EuOH (R-3m) by r2SCAN (remark: without LO-TO splitting) -> highest-frequency Γ mode without LO–TO splitting 942 cm^-1
SiGe (I213), on the lattice of SiSn by HSE06 -> theoretical Eg 0.00 eV; vs measured: Si0.5Ge0.5 (alloy, amorphous): optical gap 1.45 eV (film, hydrogenated a-Si,Ge:H, about 50 at.% Ge, glow discharge, Tauc plot)
Mg3Ga2O6 (R3m), -0.8% biaxial strain in the (0001) plane by r²SCANh -> theoretical direct gap Eg,dir 4.308 eV
LaRuRhAs2 (I-4m2) by PET-MAD-S 1.6 (machine-learned potential) -> volume 19.2 Å³/atom
BAlAs2 (Pmm2) by SCAN+rVV10 -> theoretical direct gap Eg,dir 0.469 eV
α-RbN3 (I4/mcm) by PET-MAD-S 1.6 (machine-learned potential) -> volume 18.7 Å³/atom
L12 CrPd3 (Pm-3m), -1.5% uniaxial strain along [001] by HSE06 -> theoretical Eg 0.00 eV
Be2Br3I (Cm) by rVV10 -> volume 28.4 Å³/atom
Sc3InAl2N6 (P3m1) by PBEsol -> electron effective mass 0.40 m_e
Y3InO6 (R3) by MACE-MPA-0 (machine-learned potential) -> isotropic aggregate VS 3.234 km/s, Debye temperature from elastic constants 441.6 K
ScAgO2 (P63/mmc), at 8 GPa by evGW0@r²SCAN -> theoretical Eg 3.96 eV; vs measured: ScAgO2 (R-3m) at ambient pressure: optical gap 3.8 eV (powder, diffuse reflectance)
La2YTl3Se6 (C2/m) by PBEsol -> total (electronic + ionic) dielectric constant 21.8
ordered Ge0.5Si2.5C (Amm2), at 3 GPa by PBEsol -> theoretical Eg 0.00 eV
GaAl2B2P5 (R3m) by r2SCAN -> density ρ 2.954 g/cm³, mean nearest-neighbour distance 2.141 Å, lattice parameter a 3.608 Å, c 44.91 Å, mean radius of the first coordination shell around the phosphorus site 2.217 Å
ScBiS2 (C2/c), -2.4% uniaxial strain along [010] by HSE06 -> volume 24.3 Å³/atom
SrGeNb2O8 (C2/m) by r2SCAN (remark: doubtful) -> electron effective mass 1.90 m_e
CaBiF5 (C2/c) by PET-MAD-S 1.6+D3(BJ) (machine-learned potential) -> volume 13.2 Å³/atom
TiNb2CoIr2Al6 (Cmmm) by LDA (remark: doubtful: it includes the strain energy of another functional's geometry) -> E_f -0.62 eV per atom
CdTlSbTe (R3m) by HSE06 -> E_f -0.23 eV per atom
Au3In (Pm-3m) by mBEEF -> E_f -0.14 eV per atom
Ti3AuN2 (P63/mmc) by HISS+SOC -> theoretical Eg 0.00 eV
CsVOCl4 (C2) by r2SCAN -> ε∞ (isotropic average) 3.073, orientationally averaged refractive index in the long-wavelength limit 1.753
TiNbNi2Zn2 (P-3m1), -1% uniaxial strain along [1-100] by r²SCAN+rVV10 -> volume 13.2 Å³/atom
CaMoB4 (P6/mmm) by r²SCAN+rVV10 -> mean density of states in a window of roughly ±0.2 eV centred on EF 0.200 states/eV per atom, direction-averaged ωp 4.627 eV, in-plane Drude plasma frequency 5.365 eV, unscreened plasma frequency along c 2.584 eV, ρ0λ averaged over transport directions 15.26 10⁻¹⁶ Ω m², ρλ perpendicular to the c-axis 11.61 10⁻¹⁶ Ω m²